Computed values

- CdGeLu (space group #186): MACE-MPA-0 (machine-learned potential) (remark: doubtful: it relaxed to a cell whose proportions differ from the given one's by over 8%) frequency of the lowest Γ-point optical mode (negative values denote imaginary frequencies) 73.43 cm^-1
- CsH2Rb (space group #123): HSE06@PBE computed E_gap 3.0 eV
- WMo (space group P4/nmm): MS2 (remark: doubtful) avg. Fermi velocity vF 5.171 10⁵ m/s
- RuSiV (space group #216), in the VCoSi lattice: DFT-LDA density of electronic states g(E) within roughly 0.2 eV on either side of the Fermi level 1.236 states/eV per atom, avg. Fermi velocity vF 2.875 10⁵ m/s
- TaVN2 (space group Imm2): SevenNet-0 (machine-learned potential) volume per atom 10 Å^3/atom
- rock-salt OSr (space group #225), under an applied pressure of 12 GPa: GW (G0W0@PBE) computed direct band gap 4.840 eV; vs experiment: OSr (Fm-3m): smallest direct gap 5.79 eV (at X, at an unstated temperature, by optical measurements, on a single crystal)
- otavite (CCdO3), under an applied pressure of 6 GPa: GGA-PBEsol volume per atom 11 Å^3/atom; vs experiment: CCdO3 (R-3c) at ambient pressure: volume 11.39 Å³/atom (diffraction)
- antifluorite Na2Te, under an applied pressure of 6 GPa: AM05 computed direct band gap 2.738 eV
- zinc-blende CdSe: GLLB-SC electron effective mass 0.10 m_e; vs experiment: CdSe (F-43m): electron mass 0.119 m_e (film, doped, 10.5 nm, 4.2 K, cyclotron resonance)
- zinc-blende CdTe (space group F-43m), +3% biaxial strain in the (001) plane: GGA-PBEsol volume per atom 35 Å^3/atom; vs experiment: unstrained CdTe (F-43m): volume 34.01 Å³/atom (diffraction)
- rock-salt IRb: GW (G0W0@PBE) computed direct band gap 6.146 eV; vs experiment: band gap 6.1 eV (rocksalt)
- ScAs (space group Fm-3m), on the lattice of ScP: GGA-PBEsol density of electronic states g(E) within roughly 0.2 eV on either side of the Fermi level 0.136 states/eV per atom, directionally averaged bare plasma frequency 3.552 eV, ρ × λ (directional average) 31.11 10⁻¹⁶ Ω m²
- CsAu (space group Pm-3m), at 4.5 GPa: LDA+SOC volume per atom 29 Å^3/atom; vs experiment: CsAu (Pm-3m) at ambient pressure: volume 38.60 Å³/atom (293 K, diffraction)
- rhombohedral Al4C3, +2.25% strain along [0001], no Poisson relaxation: PET-OMat-S (machine-learned potential) energy difference ΔE with respect to the unstrained lattice 6.066 meV per atom, uniaxial normal stress (compression negative) 7.256 GPa
- Pt7Sb (space group Fm-3m): vdW-DF2 volume per atom 18 Å^3/atom
- Cu2LiSi (space group #225), in the LiCu2Ge lattice: DFT-LDA density of electronic states g(E) within roughly 0.2 eV on either side of the Fermi level 0.227 states/eV per atom, avg. Fermi velocity vF 10.66 10⁵ m/s
- GaN2Y (space group #156), -2.25% isotropic strain within the (11-20) plane: PET-OMat-S (machine-learned potential) volume per atom 15 Å^3/atom
- MgGeO2 (space group R-3m): PET-OMAD-S (machine-learned potential) volume per atom 11 Å^3/atom
- Cd2HgS3 (space group #44): GGA-PBEsol bulk modulus B 61 GPa
- B2 MgAg (space group Pm-3m), +0.8% biaxial strain in the (110) plane: optB88-vdW density of electronic states g(E) within roughly 0.2 eV on either side of the Fermi level 0.283 states/eV per atom, avg. Fermi velocity vF 12.88 10⁵ m/s, directionally averaged bare plasma frequency 8.528 eV, ρ × λ (directional average) 9.222 10⁻¹⁶ Ω m², average in-plane stress (tensile positive) 1.058 GPa
- Nb2ZrC3 (space group P-3m1), on the lattice of Hf2ZrC3: GGA-PBEsol room-temperature resistivity 36 μΩ cm
- Ru2TaTi (space group #123): MACE-MPA-0 (machine-learned potential) (remark: without LO-TO splitting) top zone-centre optical mode 269 cm^-1
- beta-Sn, +1.6% isotropic strain within the (001) plane: PET-OMAD-S (machine-learned potential) energy difference ΔE with respect to the unstrained lattice 4.319 meV per atom, average in-plane stress (tensile positive) 1.591 GPa
- MgO2Zn (space group #186): PET-OMAD-S+D3(BJ) (machine-learned potential) isotropic average of the lattice thermal conductivity tensor at 300 K 35.45 W m⁻¹ K⁻¹, basal-plane (⊥ c) lattice thermal conductivity at T = 300 K 41.64 W m⁻¹ K⁻¹, lattice thermal conductivity κL along c at 300 K 23.07 W m⁻¹ K⁻¹, mean phonon thermal conductivity κph at 300 K, excluding phonon-isotope scattering 38.76 W m⁻¹ K⁻¹